Calculated properties

Task: estimate the r2SCAN+rVV10 result for the (010) surface of Cs2PbBi2 (Ibam).
Answer: ionization energy 2.99 eV

Task: estimate the DFT (r2SCAN) result for a (001) slab of monoclinic KBi(CO3)2 (C2/c, monoclinic).
Answer: ionization energy 6.81 eV

Q: What does DFT (r2SCAN) give for a (110) slab of monoclinic Na4Sn3S8 (C2/c, monoclinic)?
A: The ionization energy is 5.39 eV.

Q: What does DFT (r2SCAN) give for a (01-11) slab of trigonal BaZn2P2 (P-3m1, trigonal)?
A: The ionization energy is 3.50 eV.
Measurements on BaZn2P2 (I4/mmm) find an ionisation energy of 4.9 eV (powder, photoelectron yield spectroscopy).

Q: What does DFT (r2SCAN) give for a (10-11) slab of trigonal CaCd2As2 (P-3m1, trigonal)?
A: The ionization energy is 4.12 eV.

Task: estimate the r2SCAN+U result for a (110) slab of tetragonal CuNiMnO4 (P4122, tetragonal).
Answer: ionization energy 5.55 eV

Q: What does DFT (r2SCAN) give for a (010) slab of monoclinic lithium zinc orthogermanate (Pc, monoclinic)?
A: The ionization energy is 6.45 eV.

Task: estimate the DFT (r2SCAN) result for a (001) slab of stannite Cu2HgSnSe4 (I-42m, tetragonal).
Answer: ionization energy 5.01 eV

Task: estimate the r2SCAN+rVV10 result for a (10-10) slab of wurtzite cadmium(II) sulfide.
Answer: ionization energy 6.21 eV
Measurements on CdS (P63mc) find an ionisation energy of 7.21 eV.

Q: What does r2SCAN+rVV10 give for the (20-1) surface of Rb2Pb2Te3 (C2/c)?
A: The ionization energy is 3.90 eV.

Q: What does r2SCAN+U give for a (10-14) slab of rhodochrosite (manganous carbonate)?
A: The ionization energy is 6.15 eV.

Task: estimate the r2SCAN+rVV10 result for a (010) slab of ferroelectric perovskite cadmium metatitanate (Pna21, orthorhombic).
Answer: ionization energy 6.76 eV

Task: estimate the r2SCAN+D4 result for a (101) slab of monoclinic zirconium trisulphide (P21/m, monoclinic).
Answer: ionization energy 6.00 eV

Task: estimate the r2SCAN+rVV10 result for a (10-2) slab of monoclinic Ac2OsO6 (P21/c, monoclinic).
Answer: ionization energy 4.92 eV

Q: What does DFT (r2SCAN) give for a (110) slab of cubic holmium digermanate (remark: 4f levels left out)?
A: The ionization energy is 6.07 eV.

Task: estimate the DFT (r2SCAN) result for the (100) surface of Pb8Zr4Ti3GeO24 (I4mm).
Answer: ionization energy 5.35 eV